monoclinic InNb3O9 [P21]
functional: hybrid DFT (HSE06)
E_f: -2.49 eV atom⁻¹

orthorhombic Cd2ZnSe3 [Imm2]
functional: r2SCAN+rVV10
E_f: -0.75 eV atom⁻¹

tetragonal SrSb2F12 [P-4m2]
functional: HSE06+D3
E_f: -2.69 eV atom⁻¹

rhombohedral GaAl7O12 [R-3]
functional: hybrid DFT (HSE06)
E_f: -3.00 eV atom⁻¹

monoclinic Bi3AsS6 [P21/m]
functional: r2SCAN+rVV10
E_f: -0.31 eV atom⁻¹

rhombohedral AuSn15Te16 [R3m]
functional: r2SCAN+rVV10
E_f: -0.25 eV atom⁻¹

ScZn2Ge2 [P-3m1]
functional: DFT (r2SCAN)
E_f: -0.34 eV atom⁻¹

ScTiP [Pnma]
functional: r2SCAN+rVV10
E_f: -1.24 eV atom⁻¹

Y5Cu2Te2 [Cmce]
functional: r2SCAN+rVV10
E_f: -0.79 eV atom⁻¹

orthorhombic Sr2RhCu [Amm2]
functional: DFT (r2SCAN)
E_f: -0.18 eV atom⁻¹

tetragonal Ta3Te2 [I4/mmm]
functional: rev-vdW-DF2
E_f: -0.23 eV atom⁻¹

triclinic Sr8Y3Cu8RhNb4O32 [P1]
functional: r2SCAN+U
E_f: -2.53 eV atom⁻¹

monoclinic Ca7Zr4TiO16 [Cm]
functional: DFT (r2SCAN)
E_f: -3.42 eV atom⁻¹

orthorhombic Ti5Sb3 [Pnma]
functional: DFT (PBEsol)
E_f: -0.56 eV atom⁻¹

monoclinic Li4Sr3Si2N6 [C2/m]
functional: DFT (r2SCAN)
E_f: -1.07 eV atom⁻¹

Hf3Nb2Al3 [P63/mcm]
functional: DFT (PBEsol)
E_f: -0.33 eV atom⁻¹

Sr6Co5O15 [R32]
functional: DFT (r2SCAN)
E_f: -2.17 eV atom⁻¹

bismuth iridate pyrochlore
functional: DFT (r2SCAN)
E_f: -1.11 eV atom⁻¹

cubic Sc31PdAg32 [Im-3m]
functional: DFT (PBEsol)
E_f: -0.31 eV atom⁻¹

orthorhombic La4O4Se3 [Amm2]
functional: hybrid DFT (HSE06)
E_f: -3.01 eV atom⁻¹

alpha-potassium erbium tungstate
functional: DFT (r2SCAN)
E_f: -2.79 eV atom⁻¹

monoclinic La2IrGe2 [C2/m]
functional: DFT (r2SCAN)
E_f: -0.95 eV atom⁻¹

monoclinic NdTa3O9 [P21/m]
functional: DFT (r2SCAN)
E_f: -3.30 eV atom⁻¹

monoclinic calcium acid pyrophosphate [C2/c]
functional: DFT (r2SCAN)
E_f: -2.33 eV atom⁻¹

Ni5B3 [I4/mcm]
functional: DFT (r2SCAN)
E_f: -0.25 eV atom⁻¹

NdBi2O4I [P4/mmm]
functional: DFT (r2SCAN)
E_f: -2.04 eV atom⁻¹

Pb2SnO6 [C2/c]
functional: DFT (r2SCAN)
E_f: -1.14 eV atom⁻¹

rhombohedral BTO
functional: r2SCAN+rVV10
E_f: -3.49 eV atom⁻¹
lab value: BaTiO3 (P4mm): formation enthalpy = -1660 kJ/mol, or -3.441 eV/atom (298 K, Barin's thermochemical tables)

orthorhombic CsDyHgTe3 [Cmcm]
functional: r2SCAN+rVV10
E_f: -1.19 eV atom⁻¹

cubic Fe7Co24Sn [Pm-3m]
functional: DFT (r2SCAN)
E_f: 0.02 eV atom⁻¹

tetragonal Sr2Ga7Ge [P-4m2]
functional: r2SCAN+rVV10
E_f: -0.46 eV atom⁻¹

monoclinic Bi11AsF36 [C2]
functional: r2SCAN0
E_f: -2.54 eV atom⁻¹